Calculated properties

formula, space group, case, method, remark, volume [Å³/atom], experiment
trigonal Nb4Mo3Co2, #164, -, r2SCAN+rVV10, -, 16, -
orthorhombic MnPt2Al, #65, -, rVV10, not the ground state, 15, -
orthorhombic La4RhAg3, #25, (100) in-plane biaxial strain of -0.75%, r2SCAN+D3(BJ), -, 27, -
Sn3In2Se3Te3, C2/m, -, GGA-PBEsol, -, 28, -
tetragonal LaAgGa2Al, #119, -, LAK, -, 22, -
orthorhombic Ag2MgCl2Br2, #65, -, GGA-PBEsol, -, 24, -
orthorhombic NiMnSb2O8, #65, -, GGA-PBEsol, -, 11, -
C8H10, P21/c, at 1 GPa, r2SCAN+D3(BJ), -, 8, "C8H10 (P21/c) at ambient pressure: volume 9.18 Å³/atom (160 K, diffraction)"
AgRu2Al3In, Amm2, +2.4% biaxial strain in the (001) plane, r²SCAN, -, 16, -
trigonal SnPtSSe3, #156, -, r2SCAN+D3(BJ), -, 23, -
CeCoSi, P4/nmm, +0.75% uniaxial strain along [001], GGA-PBEsol, -, 17, -
Si3N, Cmmm, at 1.5 GPa, r2SCAN+rVV10, -, 27, -